Calculated properties

* hexagonal lanthanum(III) bromide: PET-OMat (a learned potential that was trained on PBE), at its own relaxed structure and not DFT's cell volume per atom 32 Å³ per atom [measured: volume 30.98 Å³/atom (diffraction)]
* Cs2Ge3Te8Zn (P2_12_12_1, orthorhombic): AM05 cell volume per atom 38 Å³ per atom [measured: volume 35.86 Å³/atom (293 K, diffraction)]
* otavite (cadmium carbonate): PBEsol bulk modulus K 103 GPa [measured: bulk modulus 97 GPa]
* niter (potassium nitrate): BLYP cell volume per atom 18 Å³ per atom [measured: volume 15.96 Å³/atom (298 K, diffraction)]
* EuO (Fm-3m): PBE spin moment of europium 6.58 μB [measured: ordered moment 6.9 μB (rock salt, for Eu)]
* sulvanite Cu3S4V: LAK (remark: without LO-TO splitting) highest optical phonon frequency at Γ 448 1/cm
* orthorhombic europium trifluoride: PBE+D3 formation energy from the elements -3.7 eV atom⁻¹ [measured: formation enthalpy -1571 kJ/mol (298 K)]
* B1 silver(I) chloride: MS2 sound velocity, longitudinal 3.23 km s⁻¹, transverse speed of sound 1.13 km s⁻¹, Debye temp. 135 K [measured: longitudinal speed of sound 3.114 km/s (rock salt, 295 K, Hill average of single-crystal elastic constants, ultrasonic pulse), transverse speed of sound 1.206 km/s (rock salt, 300 K, Hill average of single-crystal constants, ultrasonic pulse), Debye temperature 183 K]